DFT results

crystal  symmetry  functional  result  observed
CdS  R3m  PBEsol  volume 24.7 Å³/atom  CdS (F-43m): volume 24.81 Å³/atom (diffraction)
Ca$_{2}$Mg$_{3}$Ga  R$\bar{3}$m  AM05  density of states within about 0.4 eV of the Fermi level 0.625 states/eV per atom  -